{"formula": "monoclinic WReS4", "sg": "Cm, monoclinic", "case": "-1.5% (100) biaxial strain", "xc": "r²SCAN+D3(BJ)", "unit-cell parameter a [Å]": 12.57, "length of lattice vector b [Å]": 3.115, "unit cell dimension c [Å]": 5.418, "theoretical density [g/cm³]": 7.883, "average nearest-neighbor distance [Å]": 2.382, "shortest W–neighbor distance in the first coordination shell [Å]": 2.394}
{"formula": "tetragonal Ba2ScNbO6", "sg": "P4/mmm, tetragonal", "xc": "r²SCAN", "unit-cell parameter a [Å]": 4.116, "unit cell dimension c [Å]": 8.305, "theoretical density [g/cm³]": 6.002, "average nearest-neighbor distance [Å]": 2.173}
{"formula": "orthorhombic lanthanum lutetium oxide", "xc": "GGA-PBE", "unit-cell parameter a [Å]": 6.009, "length of lattice vector b [Å]": 8.401, "unit cell dimension c [Å]": 5.825, "theoretical density [g/cm³]": 8.175, "average nearest-neighbor distance [Å]": 2.240}
{"formula": "monoclinic RhCo2", "sg": "C2/m, monoclinic", "xc": "GGA-PBEsol", "unit-cell parameter a [Å]": 13.05, "length of lattice vector b [Å]": 2.568, "unit cell dimension c [Å]": 4.364, "theoretical density [g/cm³]": 10.55, "average nearest-neighbor distance [Å]": 2.467, "interaxial angle β in the conventional cell [degrees]": 108.1}
{"formula": "monoclinic Y3Sc2InN6", "sg": "Cm, monoclinic", "case": "-0.75% (010) biaxial strain", "xc": "GGA-PBEsol", "unit-cell parameter a [Å]": 17.01, "length of lattice vector b [Å]": 3.346, "unit cell dimension c [Å]": 5.745, "theoretical density [g/cm³]": 5.984, "average nearest-neighbor distance [Å]": 2.295, "shortest In–neighbor distance in the first coordination shell [Å]": 2.320}
{"formula": "tetragonal Ca2TiVO6", "sg": "P4/mmm, tetragonal", "case": "at p = 6 GPa", "xc": "GGA-PBEsol", "unit-cell parameter a [Å]": 3.760, "unit cell dimension c [Å]": 7.538, "theoretical density [g/cm³]": 4.284, "average nearest-neighbor distance [Å]": 2.029, "shortest Ti–neighbor distance in the first coordination shell [Å]": 1.880, "maximum distance from Ti to its first-shell neighbors [Å]": 1.912}
{"formula": "tetragonal ordered Ba0.5Ca0.5F2", "sg": "P4/mmm, tetragonal", "xc": "r²SCAN", "unit-cell parameter a [Å]": 4.073, "unit cell dimension c [Å]": 5.962, "theoretical density [g/cm³]": 4.255, "average nearest-neighbor distance [Å]": 2.464, "shortest F–neighbor distance in the first coordination shell [Å]": 2.433, "maximum distance from F to its first-shell neighbors [Å]": 2.880}
{"formula": "monoclinic SbGaSe2Te", "sg": "Cm, monoclinic", "case": "-1% (100) biaxial strain", "xc": "PBE+D3(BJ)", "unit-cell parameter a [Å]": 18.95, "length of lattice vector b [Å]": 3.904, "unit cell dimension c [Å]": 6.835, "theoretical density [g/cm³]": 6.312, "average nearest-neighbor distance [Å]": 2.714, "shortest Sb–neighbor distance in the first coordination shell [Å]": 2.742}
{"formula": "trigonal TaTi3Se8", "sg": "P-3m1, trigonal", "case": "+3.6% (0001) biaxial strain", "xc": "PBE+D3(BJ)", "unit-cell parameter a [Å]": 3.598, "unit cell dimension c [Å]": 23.28, "theoretical density [g/cm³]": 6.085, "average nearest-neighbor distance [Å]": 2.580, "shortest Ta–neighbor distance in the first coordination shell [Å]": 2.624, "maximum distance from Ta to its first-shell neighbors [Å]": 2.624}
{"formula": "monoclinic HfZrCN", "sg": "P2_1/m, monoclinic", "xc": "GGA-PBEsol", "unit-cell parameter a [Å]": 5.614, "length of lattice vector b [Å]": 3.239, "unit cell dimension c [Å]": 5.620, "theoretical density [g/cm³]": 10.20, "average nearest-neighbor distance [Å]": 2.278, "interaxial angle β in the conventional cell [degrees]": 109.5}
{"formula": "monoclinic LaYN2", "sg": "C2/m, monoclinic", "xc": "GGA-PBE", "unit-cell parameter a [Å]": 11.98, "length of lattice vector b [Å]": 3.610, "unit cell dimension c [Å]": 6.313, "theoretical density [g/cm³]": 6.327, "average nearest-neighbor distance [Å]": 2.484, "interaxial angle β in the conventional cell [degrees]": 100.4}
{"formula": "cubic Ba2AgO6I", "sg": "Fm-3m, cubic", "case": "at p = 12 GPa", "xc": "GGA-PBEsol", "unit-cell parameter a [Å]": 8.168, "theoretical density [g/cm³]": 7.380, "shortest Ba–neighbor distance in the first coordination shell [Å]": 2.892, "maximum distance from Ba to its first-shell neighbors [Å]": 2.892, "volume change [%]": -8.654}
{"formula": "MoP2", "sg": "C2/m", "case": "-1% uniaxial strain along [010]", "measured": "MoP2 (C2/m): c = 7.472 Å (X-ray diffraction, on the paper's own axes)", "xc": "GGA-PBEsol", "unit-cell parameter a [Å]": 8.451, "length of lattice vector b [Å]": 3.096, "unit cell dimension c [Å]": 7.467, "theoretical density [g/cm³]": 6.148, "average nearest-neighbor distance [Å]": 2.378, "shortest P–neighbor distance in the first coordination shell [Å]": 2.195}
{"formula": "orthorhombic AlB3N4", "sg": "Pmm2, orthorhombic", "xc": "PBE+D3(BJ)", "unit-cell parameter a [Å]": 2.641, "length of lattice vector b [Å]": 6.367, "unit cell dimension c [Å]": 4.708, "theoretical density [g/cm³]": 2.422, "average nearest-neighbor distance [Å]": 1.500}
{"formula": "trigonal SnGe2SeTe2", "sg": "P-3m1, trigonal", "xc": "r²SCAN", "unit-cell parameter a [Å]": 4.227, "unit cell dimension c [Å]": 10.39, "theoretical density [g/cm³]": 6.178, "average nearest-neighbor distance [Å]": 2.951}
{"formula": "monoclinic GaAl2N3", "sg": "Cm, monoclinic", "case": "+1.2% (001) biaxial strain", "xc": "GGA-PBE", "unit-cell parameter a [Å]": 11.72, "length of lattice vector b [Å]": 3.197, "unit cell dimension c [Å]": 7.423, "theoretical density [g/cm³]": 4.100, "average nearest-neighbor distance [Å]": 1.920, "shortest Ga–neighbor distance in the first coordination shell [Å]": 1.968}
{"formula": "Mg3Ni3As4", "sg": "P-43m", "xc": "GGA-PBEsol", "unit-cell parameter a [Å]": 5.650, "theoretical density [g/cm³]": 5.051, "average nearest-neighbor distance [Å]": 2.429}
{"formula": "TaAl5", "sg": "R-3c", "case": "+1.5% uniaxial strain along [0001]", "xc": "GGA-PBEsol", "unit-cell parameter a [Å]": 4.991, "unit cell dimension c [Å]": 26.84, "theoretical density [g/cm³]": 5.435, "average nearest-neighbor distance [Å]": 2.754, "shortest Ta–neighbor distance in the first coordination shell [Å]": 2.774, "maximum distance from Ta to its first-shell neighbors [Å]": 2.883}
{"formula": "orthorhombic TaTi2Al6", "sg": "C222, orthorhombic", "case": "at p = 10 GPa", "xc": "r²SCAN", "unit-cell parameter a [Å]": 4.866, "length of lattice vector b [Å]": 8.326, "unit cell dimension c [Å]": 6.837, "theoretical density [g/cm³]": 5.258, "average nearest-neighbor distance [Å]": 2.654, "shortest Ta–neighbor distance in the first coordination shell [Å]": 2.667}
{"formula": "CaH2GeO4", "sg": "I-42d", "xc": "r²SCAN", "unit-cell parameter a [Å]": 7.090, "unit cell dimension c [Å]": 6.506, "theoretical density [g/cm³]": 3.630, "average nearest-neighbor distance [Å]": 1.430}
{"formula": "trigonal GaB5N5P", "sg": "P3m1, trigonal", "xc": "GGA-PBE", "unit-cell parameter a [Å]": 2.780, "unit cell dimension c [Å]": 13.97, "theoretical density [g/cm³]": 3.991, "average nearest-neighbor distance [Å]": 1.624, "shortest P–neighbor distance in the first coordination shell [Å]": 1.812, "maximum distance from P to its first-shell neighbors [Å]": 1.972}
{"formula": "tetragonal ordered SrHf0.5Ti0.5O3", "sg": "P4/mmm, tetragonal", "case": "at p = 3 GPa", "xc": "GGA-PBEsol", "unit-cell parameter a [Å]": 5.610, "unit cell dimension c [Å]": 3.997, "theoretical density [g/cm³]": 6.569, "average nearest-neighbor distance [Å]": 2.126}
{"formula": "hexagonal PbCdSSe", "sg": "P-6m2, hexagonal", "xc": "PBE+D3(BJ)", "unit-cell parameter a [Å]": 4.761, "unit cell dimension c [Å]": 13.14, "theoretical density [g/cm³]": 5.546, "average nearest-neighbor distance [Å]": 2.670}
{"formula": "GeBi2Se2Te2", "sg": "Imm2", "case": "at 2 GPa", "xc": "r²SCAN", "unit-cell parameter a [Å]": 5.835, "length of lattice vector b [Å]": 6.074, "unit cell dimension c [Å]": 11.94, "theoretical density [g/cm³]": 7.090, "average nearest-neighbor distance [Å]": 2.747, "⟨d⟩ from the Bi site to its 6 NNs [Å]": 3.017}